First-principles data

compound; symmetry; case; theory; remark; result; lab value
β-AlNi; -; biaxially strained by +1% in the (001) plane, cell otherwise fixed; MACE-MPA-0 (machine-learned potential); -; "strain energy per atom 2.636 meV/atom; mean biaxial stress (tension positive) 3.422 GPa"; -
tetragonal CaO4Sr; I422, tetragonal; uniaxially strained by +3% along [001]; DFT-PBEsol; -; lowest optical-branch frequency at the BZ center (negative for an imaginary mode) 148.3 cm⁻¹; -
monoclinic MgO6VY2; P21/c, monoclinic; -; PBE+U; -; maximum spin magnetic moment on a single atom 0.990 μB; -
monoclinic In2Sb2SeTe5; Cm, monoclinic; fixed Bi2Sb2SeTe5 cell; DFT (LDA); doubtful; DOS near E_F (about ±0.2 eV) 0.247 states/eV per atom; -
monoclinic Be3CdTe4; Cm, monoclinic; -; DFT-PBEsol; -; cell volume per atom 25 Å³ per atom; -
stishovite (O2Si); P42/mnm, tetragonal; -; DFT-PBEsol; -; cell volume per atom 8 Å³ per atom; volume 7.75 Å³/atom (diffraction)
trigonal AlInP2; P3m1, trigonal; -; DFT-PBE; -; bulk modulus 70 GPa; -
orthorhombic As3In4Sb; Pmm2, orthorhombic; -; DFT-PBEsol; -; energy difference ΔE with respect to the I-42m ordered configuration 0.854 meV/atom; -
La2Si2O7; Cmc21; -; DFT-PBEsol; -; "ρ 5.956 g/cc; mean nearest-neighbor separation 1.845 Å; a 3.614 Å; b-axis lattice constant 24.62 Å; c-axis lattice parameter 5.590 Å; first-shell ⟨d⟩ at the Si site 1.830 Å"; La2Si2O7 (monoclinic, P21/c): density 4.85 g/cm³
Ga6PAs4Sb; R3; -; hybrid DFT (HSE06); -; theoretical band gap 1.0 eV; -
tetragonal CoCu2Ti; P4mm, tetragonal; +1.5% equibiaxial strain in (001); DFT-PBE; -; cell volume per atom 13 Å³ per atom; -
rhombohedral AlN2Sc; R-3m, rhombohedral; -; DFT (LDA); -; "lowest optical-branch frequency at the BZ center (negative for an imaginary mode) 223.7 cm⁻¹; ε_∞ (isotropic average) 8.052; isotropically averaged refractive index n(λ → ∞) 2.838; birefringence Δn (n_e − n_o) -0.023"; -
monoclinic Co3TaZr2; Cm, monoclinic; -; DFT-PBEsol; -; "DOS near E_F (about ±0.4 eV) 0.984 states/eV per atom; spin polarisation near the Fermi level -12.96 %; maximum spin magnetic moment on a single atom 1.067 μB"; -
tetragonal O3PbZr; P4mm, tetragonal; +0.75% equibiaxial strain in (100); DFT-PBE; -; "c-axis lattice parameter 4.351 Å; ρ 7.607 g/cc; mean nearest-neighbor separation 2.149 Å; d_min(Pb–first shell) 2.569 Å; longest Pb bond length in the first coordination shell 2.580 Å; strain perpendicular to the (100) plane -0.499 %"; unstrained O3PbZr (Pbam): density 8.3 g/cm³
tetragonal BaO6SrZr2; P4/mmm, tetragonal; -1.5% equibiaxial strain in (001); DFT (LDA); doubtful; hole conductivity effective mass (directional harmonic mean) 1.176 m_e; -
hexagonal B3N8V3; P-6, hexagonal; -; DFT-PBEsol; -; cell volume per atom 10 Å³ per atom; -
tetragonal GeHf2O8Si; I-4, tetragonal; biaxially strained by +3% in the (110) plane, cell otherwise fixed; DFT-PBE; -; mean biaxial stress (tension positive) 12.53 GPa; -
monoclinic P2W; C2/m, monoclinic; [010], [001] shear strain component = +4.5%; DFT-PBE; -; theoretical band gap 0.0 eV; unstrained P2W (Cmc21): band gap 0 eV (a metal, no gap)
NiFe; R-3m; -0.5% uniaxial strain along [0001]; EAM (force field); -; cell volume per atom 11 Å³ per atom; unstrained NiFe (P4/mmm): volume 11.49 Å³/atom (diffraction)
rhombohedral O6SiSnZn2; R3, rhombohedral; -; DFT-PBE; -; theoretical minimum vertical band gap 2.237 eV; -
orthorhombic MgO4Sn3; Pmm2, orthorhombic; -; HSEsol; -; theoretical band gap 0.8 eV; -
tetragonal O6RuSnSr2; P4/mmm, tetragonal; -; SevenNet-l3i5 (machine-learned potential); -; lowest optical-branch frequency at the BZ center (negative for an imaginary mode) -168.0 cm⁻¹; -
hexagonal MnSb; P63/mmc, hexagonal; starting from the orthorhombic Pnma phase; DFT (r2SCAN); doubtful: it includes the strain energy of another functional's geometry; E_form -0.2 eV/atom; formation enthalpy -27.2 kJ/mol (hexagonal, 298 K)
trigonal Al2MgO6Sn; P-3m1, trigonal; -2% equibiaxial strain in (0001); MACE-MPA-0+D3(BJ) (machine-learned potential); -; "strain energy per atom 10.54 meV/atom; mean biaxial stress (tension positive) -8.006 GPa"; -
monoclinic CoFe4Pd; Pm, monoclinic; -; DFT-PBEsol; -; "DOS near E_F (about ±0.2 eV) 0.846 states/eV per atom; spin polarisation near the Fermi level -39.32 %; maximum spin magnetic moment on a single atom 2.684 μB"; -
orthorhombic CdNa; Pmmn, orthorhombic; uniaxially strained by +2.4% along [100]; MACE-MPA-0 (machine-learned potential); doubtful: it relaxed to a cell whose proportions differ from the given one's by over 8%; "strain energy per atom 0.173 meV/atom; stress along the uniaxial loading direction (positive for tension) 0.079 GPa"; -
triclinic GeS3SeSn; P1, triclinic; +3% equibiaxial strain in (001); DFT-PBEsol; doubtful; hole conductivity effective mass (directional harmonic mean) 0.551 m_e; -
AuBr; -; two-dimensional (2D) nanosheet, uniaxially strained in-plane by +1.5%, normal to a shortest lattice vector; TPSS; -; E_vac − E_CBM 3.3 eV; -
AgAuTe; Cmcm; -; SevenNet-0 (machine-learned potential); -; E_form 0.0 eV/atom; -
orthorhombic O6Pb2TiZr; Imm2, orthorhombic; -; DFT-PBEsol; -; "a 5.722 Å; b-axis lattice constant 8.024 Å; c-axis lattice parameter 5.803 Å; ρ 8.096 g/cc; mean nearest-neighbor separation 2.035 Å"; -
trigonal HfSSe; P3m1, trigonal; -0.5% equibiaxial strain in (0001); B3PW91; -; theoretical minimum vertical band gap 2.792 eV; -
simple cubic Bi; Pm-3m; -; DFT (r2SCAN); -; cell volume per atom 34 Å³ per atom; Bi (R-3m): volume 35.07 Å³/atom (78 K, diffraction)